RbKO (space group P-62m)
functional: r²SCAN+rVV10
volume: 20.6 Å³ per atom

Te2SO7 (space group No. 31)
functional: r²SCAN+D4
volume: 14.4 Å³ per atom
expt.: volume 14.33 Å³/atom (diffraction)